Computed values

r2SCAN run on Fe₃(BO₃)₂ in Pnnm, No. 58 finished: shear modulus μ = 45 GPa, Young modulus = 123 GPa
r2SCAN+rVV10 run on Sc₃Zr₆Ga₂Ge₆Te in P-4m2, No. 115 finished: shear modulus μ = 63 GPa, Young modulus = 156 GPa
PBEsol run on PbBiAlTiO₆ in P4/m, No. 83 finished: shear modulus μ = 35 GPa, Young modulus = 90 GPa
r2SCAN+U run on A-site-ordered perovskite calcium copper titanate finished: shear modulus μ = 124 GPa, Young modulus = 314 GPa; vs lab value: Young's modulus = 256 GPa (powder, instrumented indentation)
r2SCAN+rVV10 run on CdZnSeS in I2₁2₁2₁, No. 24 finished: shear modulus μ = 22 GPa, Young modulus = 60 GPa
r2SCAN+rVV10 run on BiMg₂HgAl₅Te₉ in P1, No. 1 finished: shear modulus μ = 18 GPa, Young modulus = 46 GPa
r2SCAN run on LiGdHg₂₂Cd₈S₃₂ in P-42m, No. 111 finished: shear modulus μ = 14 GPa, Young modulus = 40 GPa
r2SCAN run on MoGe₂ (molybdenum digermanide) in Fddd, No. 70 finished: shear modulus μ = 76 GPa, Young modulus = 194 GPa
r2SCAN run on AgCuAl₂Te₄ in I-4, No. 82 finished: shear modulus μ = 22 GPa, Young modulus = 57 GPa
r2SCAN+rVV10 run on TlTa₇Mo₂N₁₀ in P-6m2, No. 187 finished: shear modulus μ = 147 GPa, Young modulus = 373 GPa
r2SCAN run on MnRuGa₂ in I4/mmm, No. 139 finished: shear modulus μ = 76 GPa, Young modulus = 197 GPa
r2SCAN run on BaLaSe₂ in R-3m, No. 166 finished: shear modulus μ = 30 GPa, Young modulus = 76 GPa
r2SCAN run on TaNbC in Pnma, No. 62 finished: shear modulus μ = 146 GPa, Young modulus = 369 GPa
r2SCAN+rVV10 run on Ba₂AgO₃ in Immm, No. 71 finished: shear modulus μ = 41 GPa, Young modulus = 107 GPa
r2SCAN run on K₂Mg₅B₄N₈ in C2/c, No. 15 finished: shear modulus μ = 14 GPa, Young modulus = 40 GPa
r2SCAN run on Gd₄Au₂O₉ in Pbcn, No. 60 finished: shear modulus μ = 59 GPa, Young modulus = 154 GPa